ZrTi2Al (space group Amm2) / r2SCAN / volume per atom 18.2 Å^3/atom
KCuMg3V3O12 (space group C2/c) / r²SCAN+U / volume per atom 12.2 Å^3/atom
CaO₆PbZr₂ (space group P1) / r²SCANh / volume per atom 13.7 Å^3/atom
epsilon1-tricopper germanide / r2SCAN / volume per atom 12.4 Å^3/atom
NaPZn (space group P4/nmm) / LAK / volume per atom 18.8 Å^3/atom
rock-salt tin monotelluride / PBEsol / volume per atom 31.0 Å^3/atom [lab value: volume 31.55 Å³/atom (diffraction)]
ZrMoN2 (space group Pnma) / r2SCAN / volume per atom 11.0 Å^3/atom
Al₈KNa₇O₃₂Si₈ (space group P1) / r2SCAN / volume per atom 12.9 Å^3/atom
Y2TiWO8 (space group C2) / r2SCAN / volume per atom 12.0 Å^3/atom
CoTeO3 (space group Pnma) / HSE06 / volume per atom 12.1 Å^3/atom
AsCsO₆Te (space group Imma) / r2SCAN / volume per atom 13.4 Å^3/atom
GdHg₃ (space group P6₃/mmc) / r2SCAN / volume per atom 23.8 Å^3/atom
CuCdF4 (space group I4/mcm) / r²SCAN+U / volume per atom 12.2 Å^3/atom [lab value: volume 12.21 Å³/atom (293 K, diffraction)]
Rb₂Cu(SO₄)₂·6H₂O (space group P2₁/c) / r²SCAN+U+rVV10 / volume per atom 10.6 Å^3/atom [lab value: volume 11.08 Å³/atom (298 K, diffraction)]
AlIr₂O₆ (space group P4₂/mnm) / r2SCAN / volume per atom 10.0 Å^3/atom
MoO₁₀Sc₂Te₂ (space group P2₁/c) / r2SCAN / volume per atom 13.4 Å^3/atom